{"formula": "ScZnAlO4", "sg": "R3m, rhombohedral", "xc": "PBEsol", "V/N [Å³ per atom]": 11.3}
{"formula": "A-lanthana", "xc": "SevenNet-l3i5 (machine-learned potential)", "V/N [Å³ per atom]": 16.6, "experimental value": "La2O3 (Ia-3): volume = 18.62 Å³/atom (diffraction)"}
{"formula": "BeLa2P2Te", "sg": "P-6m2, hexagonal", "xc": "PET-OMat-S (machine-learned potential)", "V/N [Å³ per atom]": 32.1}
{"formula": "In4P2BiSb", "sg": "Cm, monoclinic", "xc": "PET-MAD-S 1.6 (machine-learned potential)", "V/N [Å³ per atom]": 30.8}
{"formula": "Pd3Ni3Mn2N2", "sg": "P4mm, tetragonal", "xc": "MACE-MPA-0 (machine-learned potential)", "V/N [Å³ per atom]": 12.4}
{"formula": "Au9HgSn2", "sg": "C2, monoclinic", "case": "(001) in-plane biaxial strain of +2%", "xc": "PBE", "V/N [Å³ per atom]": 19.6}
{"formula": "distrontium rhodate", "sg": "I4/mmm, tetragonal", "xc": "PBE", "V/N [Å³ per atom]": 14.1}
{"formula": "4H-zinc(II) selenide", "case": "(0001) in-plane biaxial strain of +1.2%", "xc": "Stillinger-Weber (force field)", "V/N [Å³ per atom]": 23.1, "experimental value": "unstrained ZnSe (F-43m): volume = 22.76 Å³/atom (diffraction)"}
{"formula": "WSTe", "sg": "R3m, rhombohedral", "xc": "PET-OMat-S+D3(BJ) (machine-learned potential)", "V/N [Å³ per atom]": 20.6}
{"formula": "PdNi3", "sg": "P4/mmm", "case": "-3.6% uniaxial strain along [110]", "xc": "CHGNet 0.3.0 (machine-learned potential)", "V/N [Å³ per atom]": 12.0}
{"formula": "AgNiCu2Al4", "sg": "Pmmm", "xc": "r²SCAN", "V/N [Å³ per atom]": 13.4}
{"formula": "inverse perovskite Sc3InC", "xc": "PBEsol", "V/N [Å³ per atom]": 18.3}
{"formula": "rutile ferrous fluoride", "sg": "P42/mnm, tetragonal", "case": "uniaxially strained by -1% along [100]", "xc": "PBE", "V/N [Å³ per atom]": 12.4, "experimental value": "unstrained FeF2 (P42/mnm): volume = 12.16 Å³/atom (diffraction)"}
{"formula": "KLaHfTiO6", "sg": "F-43m", "xc": "PBEsol", "V/N [Å³ per atom]": 12.6}
{"formula": "tetragonal double perovskite Sr2CdWO6", "xc": "PBEsol", "V/N [Å³ per atom]": 13.5}
{"formula": "WMo2Al", "sg": "Ama2", "case": "+1.2% uniaxial strain along [001]", "xc": "PBEsol", "V/N [Å³ per atom]": 15.1}